r2SCAN+U run on Ni2LuO4 (space group Fd-3m, no. 227) (remark: has imaginary modes; without LO-TO splitting) finished: highest zone-center phonon = 686 cm⁻¹
r2SCAN run on sanguite (CuKCl3) (space group P21/c, no. 14) (remark: without LO-TO splitting) finished: highest zone-center phonon = 312 cm⁻¹
r2SCAN+U run on MgNi4CoO8 (space group P-1) (remark: without LO-TO splitting) finished: highest zone-center phonon = 626 cm⁻¹
r2SCAN+U run on MoCrSiO6 (space group P42nm, no. 102) (remark: without LO-TO splitting) finished: highest zone-center phonon = 856 cm⁻¹
r2SCAN+rVV10 run on Mg3AsP (space group P21/m, no. 11) (remark: without LO-TO splitting) finished: highest zone-center phonon = 427 cm⁻¹
r2SCAN run on Ca2SnIrO6 (space group P21/c) (remark: without LO-TO splitting) finished: highest zone-center phonon = 711 cm⁻¹
r2SCAN run on KNaNdTaO5 (space group P4/nmm) (remark: without LO-TO splitting) finished: highest zone-center phonon = 823 cm⁻¹
r2SCAN run on Cu3YS3 (space group P-31m, no. 162) (remark: without LO-TO splitting) finished: highest zone-center phonon = 339 cm⁻¹
r2SCAN run on beta-K2CO3 (space group C2/c, no. 15) (remark: without LO-TO splitting) finished: highest zone-center phonon = 1422 cm⁻¹
r2SCAN+rVV10 run on BiAsS3 (space group Pnma, no. 62) (remark: without LO-TO splitting) finished: highest zone-center phonon = 332 cm⁻¹
r2SCAN run on TiI4O12 (space group P-1, no. 2) (remark: without LO-TO splitting) finished: highest zone-center phonon = 870 cm⁻¹
r2SCAN+U run on Mg2FeO4 (space group Cmmm) (remark: without LO-TO splitting) finished: highest zone-center phonon = 628 cm⁻¹
r2SCAN run on Mg3TeO6 (space group R3, no. 146) (remark: without LO-TO splitting) finished: highest zone-center phonon = 719 cm⁻¹
r2SCAN run on ordered ZnSn0.5Ge0.5As2 (space group I-4, no. 82) (remark: without LO-TO splitting) finished: highest zone-center phonon = 257 cm⁻¹
r2SCAN run on ZrK2Si3O9 (space group P63/m, no. 176) (remark: without LO-TO splitting) finished: highest zone-center phonon = 1156 cm⁻¹
r2SCAN run on α-Zn3BO7P (remark: without LO-TO splitting) finished: highest zone-center phonon = 1306 cm⁻¹
r2SCAN run on BaF3 (space group Pmmn, no. 59) (remark: without LO-TO splitting) finished: highest zone-center phonon = 451 cm⁻¹
r2SCAN run on Nb8SrO14 (space group Pbam, no. 55) (remark: without LO-TO splitting) finished: highest zone-center phonon = 749 cm⁻¹
r2SCAN run on Hf3Gd4O12 (space group P-1, no. 2) (remark: without LO-TO splitting) finished: highest zone-center phonon = 725 cm⁻¹
r2SCAN run on Zn4RbAs2P (space group P4/mmm, no. 123) (remark: without LO-TO splitting) finished: highest zone-center phonon = 285 cm⁻¹
r2SCAN+U run on huntite-type TbFe3B4O12 (remark: without LO-TO splitting) finished: highest zone-center phonon = 1294 cm⁻¹
r2SCAN run on Al2Ca3Si3O12 garnet (remark: without LO-TO splitting) finished: highest zone-center phonon = 1008 cm⁻¹
r2SCAN run on VSrAsO6 (space group P-31c, no. 163) (remark: has imaginary modes; without LO-TO splitting) finished: highest zone-center phonon = 736 cm⁻¹
r2SCAN run on β-MnS (remark: without LO-TO splitting) finished: highest zone-center phonon = 286 cm⁻¹; vs observed: MnS (rock salt, Fm-3m): highest zone-centre phonon 185 cm⁻¹ (infrared reflectance)